Computed values

When CSi2O6 in C222, No. 21 is calculated with PBE (remark: doubtful), the hole mass (harmonic mean over directions) is 2.422 m_e.
We ran PBEsol on In2Ga3AlN6 in Cm (-1.5% biaxial strain in the (100) plane) and found that its volume is 12.3 Å³ per atom.
When LaAgTi2O6 in P4/mmm (+1.2% biaxial strain in the (001) plane) is calculated with PBE, the lattice constant a is 3.938 Å, the lattice constant c is 7.825 Å, the density is 5.999 g/cm³, the mean distance to the nearest neighbour is 2.108 Å, the shortest distance from Ag to its first shell of neighbours is 2.785 Å and the longest distance from Ag to its first shell of neighbours is 2.893 Å.
We ran rev-vdW-DF2 on CdSnO2 (cadmium tin oxide) in P4mm, No. 99 and found that its density is 6.276 g/cm³, its mean distance to the nearest neighbour is 2.224 Å, its lattice constant a is 3.973 Å, its lattice constant c is 4.411 Å and its mean distance from the O site to its 4 nearest neighbours is 2.227 Å.
We ran PBEsol+D3(BJ) on 2H-aluminium phosphide (remark: without LO-TO splitting) and found that its highest zone-center phonon frequency is 446 cm⁻¹.
We ran PBEsol on Pb3SnSeTe3 in P4/mmm, No. 123 and found that its formation energy is -0.37 eV per atom.
We ran HSE06 on GeSi3 in P3m1, No. 156 and found that its calculated band gap is 1.01 eV.
When Zr3Si5C8 in P3m1, No. 156 is calculated with SevenNet-l3i5 (machine-learned potential), the volume is 12.8 Å³ per atom.
We ran PBE on La2Au2SnAs (lanthanum gold tin arsenide) in P-6m2, No. 187 (-3% biaxial strain in the (0001) plane, other dimensions held) and found that its mean distance to the nearest neighbour is 2.839 Å, its shortest distance from As to its first shell of neighbours is 2.616 Å and its longest distance from As to its first shell of neighbours is 2.616 Å.
When Zr5NbN6 (zirconium niobium nitride) in P-3m1, No. 164 (on the lattice of Ti5NbN6) is calculated with r²SCAN, the density of states within about 0.4 eV of the Fermi level is 0.272 states/eV per atom.
When Cd4TeS3 in P-43m, No. 215 (+1.6% uniaxial strain along [111]) is calculated with PBE+D3(BJ), the calculated band gap is 0.70 eV.
When CrMnSe2 in P-3m1 (at 5 GPa) is calculated with LDA (remark: not the ground state), the net magnetic moment is 1.75 μB per atom.
We ran PET-OMat-S (machine-learned potential) on m-hafnium dioxide and found that its volume is 11.7 Å³ per atom. As measured, it has a volume of 11.53 Å³/atom (diffraction).
We ran HSE06@PBE on BaPbZr2O6 (barium lead zirconium oxide) in Pmm2, No. 25 (+3% biaxial strain in the (001) plane, other dimensions held) and found that its calculated band gap is 4.59 eV.
We ran MEAM (force field) on hcp magnesium metal (-1.5% biaxial strain in the (10-10) plane) and found that its energy relative to the unstrained cell is 2.355 meV/atom and its mean in-plane stress, positive in tension is -1.110 GPa.
When YInTaNbO8 in P2, No. 3 is calculated with MACE-MPA-0 (machine-learned potential), the formation energy is -2.88 eV per atom.
We ran rev-vdW-DF2 on SnGeSeTe in Pmn2_1, No. 31 (-0.75% uniaxial strain along [100]) and found that its longest distance from Sn to its first shell of neighbours is 3.466 Å and its mean transverse strain is 0.285 %.
We ran PET-OMAD-S (machine-learned potential) on HfTi3Si4 in Pmc21 and found that its volume is 15.1 Å³ per atom.
We ran PBE on Cs2Sn2Br3I3 in Pmmm, No. 47 (+1.5% biaxial strain in the (001) plane) and found that its lattice constant a is 5.975 Å, its lattice constant b is 6.239 Å, its lattice constant c is 12.59 Å, its density is 3.975 g/cm³, its mean distance to the nearest neighbour is 3.293 Å and its shortest distance from Cs to its first shell of neighbours is 4.238 Å.
When HgSiCS in P3m1 is calculated with PBEsol, the density is 7.227 g/cm³, the mean distance to the nearest neighbour is 2.070 Å, the lattice constant a is 3.329 Å, the lattice constant c is 6.530 Å and the mean distance from the Hg site to its first shell of neighbours is 2.177 Å.
When a free-standing 2D crystal of Mo2S3Te is calculated with PBEsol, the ionization potential is 5.38 eV.
When YScTa2O8 (yttrium scandium tantalum oxide) in P2, No. 3 (+1% biaxial strain in the (001) plane) is calculated with GW (G₀W₀@PBE) (remark: doubtful: the k-points may have missed a band edge, or a crossing of bands), the calculated band gap is 5.93 eV.
We ran LDA on Hf5Zr2C7 in I4/mmm and found that its density of states within about 0.4 eV of the Fermi level is 0.151 states/eV per atom.
We ran PET-MAD-S 1.6 (machine-learned potential) on CaZrSb2Si2 in Imm2 and found that its lowest optical phonon at the zone centre (negative if imaginary) is -72.56 cm⁻¹.
We ran r²SCAN on the Mg-Nb-Mo compound MgNbMo2 in P2/m, No. 10 and found that its density of states within about 0.2 eV of the Fermi level is 0.677 states/eV per atom and its mean Fermi velocity is 4.182 10⁵ m/s.
When CaMgRb2F6 (calcium magnesium rubidium fluoride) in Fm-3m, No. 225 (-0.5% uniaxial strain along [001]) is calculated with PBE, the energy relative to the unstrained cell is 0.114 meV/atom and the uniaxial stress, positive in tension is -0.487 GPa.
When indium in Pm-3m, No. 221 is calculated with r2SCAN+D3(BJ), the volume is 27.2 Å³ per atom. Experimentally, In (I4/mmm) has a volume of 26.02 Å³/atom (diffraction).
When Tl2SbCl in P-6m2 is calculated with TPSS, the density of states within about 0.2 eV of the Fermi level is 0.426 states/eV per atom.
We ran r2SCAN+rVV10 on Pb2AlTaO6 (lead aluminum tantalum oxide) in Fm-3m, No. 225 and found that its mean electron effective mass is 0.28 electron masses.
When HfZrC2 (hafnium zirconium carbide) in R-3m, No. 166 (-1% biaxial strain in the (0001) plane) is calculated with PBEsol, the strain normal to the (0001) plane is 0.565 %.
When indium monosulfide in Fm-3m, No. 225 is calculated with MACE-MPA-0 (machine-learned potential), the shear modulus (Hill average) is 17.56 GPa, the Young's modulus (Hill average) is 47.41 GPa, the elastic constant C11 is 90.92 GPa, the elastic constant C12 is 33.65 GPa and the elastic constant C44 is 12.52 GPa.
When Al3PAs2 in Imm2, No. 44 is calculated with GFN1-xTB (tight binding), the lowest optical phonon at the zone centre (negative if imaginary) is 68.00 cm⁻¹.